Computed values

Calculations on BaNi3As3 [Pm-3] with DFT-r2SCAN yield a calculated energy band gap of 0.00 eV.
With DFT-HSE06, we obtain for rhombohedral BaTiO3 [No. 160] a calculated energy band gap of 4.11 eV. When BaTiO3 (tetragonal, P4mm) is measured, the band gap is 3.2 eV.
Calculations on Mn3CoP4 [No. 6] with DFT-r2SCAN yield a calculated energy band gap of 0.00 eV.
Calculations on CaO2 [No. 15] with an optimally tuned hybrid yield a calculated energy band gap of 7.14 eV.
Calculations on K2HfCl6 [No. 87] with HSEsol yield a calculated energy band gap of 5.56 eV.
Calculations on CoAsO4 [No. 152] with DFT-HSE06 yield a calculated energy band gap of 3.10 eV.
Calculations on LiAg(OH)2 [C2] with DFT-HSE06 yield a calculated energy band gap of 3.11 eV.
Calculations on LiSiON [No. 33] with DFT-HSE06 yield a calculated energy band gap of 6.03 eV.
With DFT-HSE06, we obtain for Cs2SbCl6 [P4/mmm] a calculated energy band gap of 0.00 eV.
With DFT-r2SCAN, we obtain for Li5AgO4 [No. 12] a calculated energy band gap of 0.23 eV.
Calculations on Ag2TeS3 [No. 9] with DD-r2SCANH with spin-orbit coupling yield a calculated energy band gap of 2.23 eV.
Calculations on Hg2As2PI [No. 15] with DD-RSH-CAM with spin-orbit coupling yield a calculated energy band gap of 1.41 eV.
With r2SCAN+rVV10, we obtain for Ag2PbSiSe4 [I222] a calculated energy band gap of 0.43 eV.
Calculations on Rb2SbF5 [No. 107] with DFT-HSE06 yield a calculated energy band gap of 6.22 eV.
Calculations on Li2MgSiSe4 [No. 121] with r2SCAN+rVV10 yield a calculated energy band gap of 2.87 eV.
Calculations on Lu2SeF4 [No. 136] with r2SCANh yield a calculated energy band gap of 4.27 eV.
With r2SCAN+rVV10, we obtain for tetragonal BiOCl [P4/nmm] a calculated energy band gap of 2.98 eV. In experiments on BiOCl (P4/nmm), the band gap is 3.21 eV (undoped).
With r2SCAN+U+rVV10, we obtain for TiCl2F [No. 131] a calculated energy band gap of 1.67 eV.
Calculations on Ba2PdH4 [No. 11] with DFT-r2SCAN yield a calculated energy band gap of 1.43 eV.
Calculations on CaB2O4 [Pna21] with DFT-r2SCAN yield a calculated energy band gap of 6.96 eV.
Calculations on BiMgO2I [No. 99] with r2SCAN+rVV10 yield a calculated energy band gap of 2.32 eV.
Calculations on KAuTe2 [P4/mbm] with DD-r2SCANH with spin-orbit coupling yield a calculated energy band gap of 1.08 eV.
Calculations on Cs3RbBiH [No. 36] with DFT-HSE06 yield a calculated energy band gap of 1.15 eV.
Calculations on Mn3O2F2 [C2/m] with DFT-HSE06 yield a calculated energy band gap of 1.51 eV.
With DFT-r2SCAN, we obtain for ZrRhSn [No. 190] a calculated energy band gap of 0.00 eV.
Calculations on RbCuHfS3 [No. 63] with DFT-PBE yield a calculated energy band gap of 0.75 eV. When it is measured, the band gap is 1.7 eV (powder, diffuse reflectance).
Calculations on NaInS2 [No. 166] with GW (G₀W₀@r2SCAN) yield a calculated energy band gap of 3.29 eV. In experiments on it, the band gap is 2.3 eV.
Calculations on Sr3AsF3 [No. 221] with GW (G₀W₀@r2SCAN) yield a calculated energy band gap of 3.62 eV.
Calculations on Li6Zn5O8 [No. 22] with DFT-r2SCAN yield a calculated energy band gap of 2.48 eV.
Calculations on TlAuSe2 [No. 47] with HSEsol yield a calculated energy band gap of 0.00 eV.
With DFT-HSE06, we obtain for BaHgO2 [No. 187] a calculated energy band gap of 3.80 eV.
With DFT-HSE06, we obtain for Fr2CuVS4 [No. 70] a calculated energy band gap of 2.23 eV.